Simulation summary

A 2D sheet of SnO (uniaxial ε = +1% along the shortest lattice translation) was studied in PBE+D3(BJ), where its E_strained − E_unstrained equals -0.035 meV per atom and its uniaxial stress (tension positive) equals -0.032 N/m.

Na₆S₅O (space group P31m) (biaxial ε_∥ = +2.4%, (0001) plane) was studied in PET-OMAD-S (machine-learned potential), where its E_strained − E_unstrained equals 4.592 meV per atom and its mean in-plane stress σ_∥ (positive = tensile) equals 1.439 GPa.

NiTi₇Si₈ (space group Pm) (biaxial ε_∥ = +2.4%, (001) plane) was studied in GGA-PBEsol, where its mean atomic volume equals 14.6 Å3/atom.

Within LDA, B2 CsCl (remark: without LO-TO splitting) is found to have a maximum zone-center phonon frequency (no LO-TO splitting) of 112 1/cm. Measurements on CsCl (Pm-3m) find a highest zone-centre phonon of 101 cm⁻¹ (film, far-infrared transmission).

ordered Zr₀.₅Ti₀.₅Si (space group Pmmm) (3 GPa) was studied in GGA-PBE, where its longest Si bond length in the first coordination shell equals 2.924 angstrom and its volume change equals -2.471 %.

SnGeSeTe (space group P4mm) was studied in GGA-PBEsol, where its mean atomic volume equals 26.9 Å3/atom.

Within SevenNet-0 (machine-learned potential), ordered CuBr₀.₅I₀.₅ (space group P3m1) is found to have a mean atomic volume of 25.5 Å3/atom.

Zn₃Au (space group R3̄m) (at the lattice parameters of AuAg₃) was studied in GGA-PBE (remark: doubtful), where its DOS near E_F (about ±0.2 eV) equals 0.321 states/eV per atom and its mean Fermi speed equals 10.54 10⁵ m/s.

Within HSE06@PBE, Li₂Na₂OSe (space group R3m) is found to have a calculated band gap of 2.59 eV.

CuAlNBr (space group I212121) (+0.8% biaxial strain in the (001) plane) was studied in PET-MAD-S 1.6 (machine-learned potential), where its mean atomic volume equals 16.5 Å3/atom.

Within optB88-vdW, NaLiNb2O6 (space group R3) is found to have an E_form of -2.73 eV/atom.

Within GGA-PBE, a 2D sheet of TiZrMoS₆ is found to have a DOS near E_F (about ±0.2 eV) of 0.486 states/eV per atom, a spin polarization near E_F of 34.85 % and a largest on-site spin moment of 1.083 μB.

Within rigid-ion Morse (force field), rock-salt NiO (remark: not the ground state) is found to have a mean atomic volume of 9.2 Å3/atom. In the lab, it shows a volume of 9.11 Å³/atom (diffraction).

WZrS₄ (space group P6̄m2) (biaxial ε_∥ = -2%, (0001) plane) was studied in LDA (remark: doubtful: the average over energy may be far from the value at the Fermi level itself, and can even change the other way), where its DOS near E_F (about ±0.2 eV) equals 0.178 states/eV per atom.

In₈SeSTe₆ (space group Cmm2) (+3% uniaxial deformation along [010]) was studied in GGA-PBE, where its mean atomic volume equals 33.2 Å3/atom.

Within rSCAN, MgSiN₂ (space group R3m) is found to have an electron band mass of 0.29 mₑ.

Within rev-vdW-DF2, WSnS₄ (space group P3m1) is found to have a mean atomic volume of 20.5 Å3/atom.

Within r²SCAN, MnP-type NiSi is found to have a mean atomic volume of 11.9 Å3/atom. In experiments on NiSi (Pnma), the volume is 12.09 Å³/atom (diffraction).

TiMoN (space group P21/c) was studied in PET-OMAD-S (machine-learned potential), where its G_VRH equals 90.72 GPa, its isotropic Young's modulus in the Voigt–Reuss–Hill (VRH) scheme equals 238.4 GPa, its highest Γ-point phonon frequency of the simulation cell equals 648.9 1/cm, its relative energy E_rel (reference: Imma ordering) equals -18.61 meV per atom, its isotropic Poisson ratio (VRH) equals 0.314 and its longitudinal wave velocity of the polycrystalline aggregate equals 6.746 km/s.

Within rev-vdW-DF2, Sn₂MoS₃Se₃ (space group P3m1) (remark: doubtful) is found to have a DOS near E_F (about ±0.2 eV) of 0.244 states/eV per atom.

Within SCAN, Nb₂VHfN₄ (space group Pmm2) (at the lattice parameters of HfTiNb₂N₄) is found to have a DOS near E_F (about ±0.2 eV) of 0.429 states/eV per atom.

Ti₂CaSrO₆ (space group I4̄2m) (biaxial ε_∥ = -2.4%, (001) plane) was studied in r²SCAN (remark: without LO-TO splitting), where its maximum zone-center phonon frequency (no LO-TO splitting) equals 857 1/cm.

Within r²SCAN, epsilon-Ni₃N (biaxial ε_∥ = +2%, (0001) plane) is found to have a DOS near E_F (about ±0.2 eV) of 0.529 states/eV per atom, an E_strained − E_unstrained of 6.259 meV per atom and a mean in-plane stress σ_∥ (positive = tensile) of 5.255 GPa.

Within GGA-PBEsol, Ga₂ScYN₄ (space group R3̄m) is found to have an elastic constant C13 of 102.3 GPa, an elastic constant C33 of 385.5 GPa, an elastic constant C44 of 70.29 GPa, an isotropic Poisson ratio (VRH) of 0.337, a longitudinal wave velocity of the polycrystalline aggregate of 6.951 km/s and a transverse acoustic velocity v_T in polycrystalline form of 3.444 km/s.